Computed values

crystal & symmetry & system & functional & remark & volume per atom [Å³/atom] & measured \\
\hline
RuAu$_{4}$Cu$_{3}$ & No. 47 & - & GGA-PBEsol & - & 14.6 & - \\
Pt6Cu8SnPb & P-1 & -1% biaxial strain in the (001) plane & r²SCAN & - & 14.2 & - \\
Ag$_{2}$CdPbO$_{4}$ & No. 10 & - & BEEF-vdW & - & 15.0 & - \\
Zr4AlIn & Pmmn & - & PET-OMat-S (machine-learned potential) & - & 21.6 & - \\
Zn$_{8}$Ge & No. 139 & - & HSE & - & 15.7 & - \\
ZrGaSn$_{2}$ & No. 139 & - & PET-OMAD-S (machine-learned potential) & - & 20.8 & - \\
Sc$_{2}$IrCoGa$_{4}$ & No. 38 & +2% biaxial strain in the (001) plane & r²SCAN & - & 16.4 & - \\
thallium(I) astatide (TlAt) & No. 225 & - & HSE & - & 46.8 & - \\
β-MoNi$_{4}$ & - & +1% biaxial strain in the (110) plane & GGA-PBEsol & - & 11.3 & unstrained MoNi4 (I4/m): volume = 11.66 Å³/atom (diffraction) \\
AgGaSO & P1 & P1 order with 60% unlike pairs & GGA-PBEsol & doubtful: a label or description may not fit the structure that was computed & 16.7 & - \\
Ta2MoWSi2C6 & Cm & - & r2SCAN+D3(BJ)-ATM & - & 12.3 & - \\
SrCaMg$_{2}$Cu$_{4}$ & No. 123 & -1% uniaxial strain along [100] & r²SCAN & - & 19.7 & - \\
Ca$_{4}$CdPb$_{2}$ & No. 166 & - & r²SCAN & - & 32.2 & - \\
UPt & No. 63 & +3.6% biaxial strain in the (001) plane & GGA-PBEsol & doubtful: a label or description may not fit the structure that was computed & 20.5 & unstrained UPt (Cmcm): volume = 21.93 Å³/atom (diffraction) \\
Mg$_{2}$Ta$_{2}$O$_{7}$ & No. 12 & - & GAM & - & 13.9 & - \\
Ti$_{2}$Ni$_{2}$Zn$_{3}$ & No. 12 & - & r²SCAN & - & 13.7 & - \\
Y$_{2}$ScAlO$_{6}$ & No. 12 & - & vdW-DF2 & - & 12.0 & - \\
K$_{2}$Li$_{2}$HfS$_{4}$ & No. 12 & - & PET-OMAD-S+D3(BJ) (machine-learned potential) & - & 19.6 & - \\
Ge4Si3C & R3m & +1.5% biaxial strain in the (11-20) plane & PET-OMat-S (machine-learned potential) & - & 19.9 & - \\
Zn2Si2PSb2As & P1 & - & HSE & - & 23.7 & - \\
tetragonal SrTiO3 & I4/mcm & +0.75% biaxial strain in the (110) plane & HSE & - & 12.0 & unstrained SrTiO3 (I4/mcm): volume = 11.84 Å³/atom (diffraction) \\
CsGeO$_{6}$I & No. 149 & - & HSE & - & 16.8 & - \\
PbSb$_{2}$S$_{4}$ & No. 166 & - & r2SCAN+rVV10 & - & 24.8 & - \\
Ir$_{3}$Si$_{2}$ & No. 164 & +1% biaxial strain in the (0001) plane & vdW-DF3-opt1 & - & 14.3 & - \\
BaSrMg$_{2}$In$_{6}$ & No. 21 & -3% biaxial strain in the (001) plane & PET-OMat-S (machine-learned potential) & - & 28.6 & - \\
niobium metal (Nb) & - & -1.6% biaxial strain in the (110) plane & r2SCAN+rVV10 & - & 17.8 & unstrained Nb (Im-3m): volume = 17.98 Å³/atom (diffraction) \\
Y$_{2}$CuAgSe$_{4}$ & No. 6 & - & GGA-PBEsol & - & 23.7 & - \\
BeNa$_{2}$F$_{4}$ & No. 121 & - & r²SCAN & doubtful & 12.0 & BeNa2F4 (P21/c): volume = 12.51 Å³/atom (diffraction) \\
Ti2CuAl2 & R3m & - & SevenNet-0 (machine-learned potential) & - & 15.9 & - \\
Pd$_{2}$Al & No. 62 & - & SG4 & - & 14.1 & - \\
La$_{4}$RhAg$_{2}$In & No. 166 & +1% biaxial strain in the (0001) plane & r²SCAN & - & 27.4 & - \\
La$_{3}$Cu$_{3}$Sb$_{4}$ & No. 220 & - & r²SCAN & - & 24.2 & - \\